DFT results

Formula, Space group, System, observed, Functional, Remark, Result
ZrReSe4, P-6m2, -, -, PBE+D3(BJ), -, density of states N(E) averaged over approximately E_F ± 0.2 eV 0.621 states/eV per atom
TaWS₂Se₂, "P3m1, No. 156", uniaxial strain ∥ [11̄00]: +1.2%, -, DFT (LDA), "doubtful: the average over energy may be far from the value at the Fermi level itself, and can even change the other way", density of states N(E) averaged over approximately E_F ± 0.4 eV 0.354 states/eV per atom
sodium aluminum iodide (NaAlI₄), -, nanosheet, -, DFT-PBE, -, electron affinity (EA) 4.16 eV
beta-trisilicon tetranitride, "P6₃/m, No. 176", "(0001) biaxial strain, ε = +1%", unstrained Si3N4 (Fd-3m): band gap = 5.05 eV, HSE06@PBE, -, calculated E_g (direct) 6.023 eV
Ge₂Bi₂STe₄, "Cm, No. 8", -, -, PW91, doubtful: it includes the strain energy of another functional's geometry, formation energy per atom -0.13 eV/atom
Hf2Ti3C5, R-3m, +1% biaxial strain in the (0001) plane, -, DFT-PBE, -, ε_⊥ (normal to the (0001) plane) -0.566 %
Mo₂SeS₃, -, "nanosheet, uniaxial strain of +1.2% parallel to the shortest primitive vector", -, DFT-PBE, doubtful, electron affinity (EA) 4.04 eV
GaAl2Sb3, I-4m2, -, -, DFT-r2SCAN, -, volume 29.3 Å3/atom
Ti₄Fe₂O, "C2/m, No. 12", "(001) biaxial strain, ε = +0.5%", -, DFT-PBE, doubtful, largest Fe–ligand distance in the first coordination shell 1.926 Å; ε_⊥ (normal to the (001) plane) -0.456 %
Si₄GeCSn₂, "Cm, No. 8", "(001) biaxial strain, ε = -0.75%", -, DFT-r2SCAN, -, volume 20.6 Å3/atom
Mg₃ZnO₄, "C2/m, No. 12", "(001) biaxial strain, ε = +1.5%", -, GW (G0W0 from PBE), -, calculated band-gap energy 4.89 eV
W5Mo2, Fmmm, -, -, LDA (VWN), -, calculated band-gap energy 0.00 eV
YGa₄BN₆, "P3m1, No. 156", -, -, rSCAN, -, effective mass of electrons 0.23 m_0
SnC₇, "P4̄3m, No. 215", -, -, PET-OMAD-S (machine-learned potential), -, empirical Vickers hardness estimate 28.78 GPa; polycrystalline longitudinal elastic wave velocity v_l 9.995 km/s; polycrystalline transverse sound velocity 6.002 km/s; Debye temperature Θ_D from the average sound velocity 990.2 K
mercury(II) sulfate (HgSO₄), "F4̄3m, No. 216", -, -, DFT-r2SCAN, -, effective mass of electrons 0.46 m_0
BaCuP, P63/mmc, -, -, DFT (LDA), -, formation energy per atom -0.77 eV/atom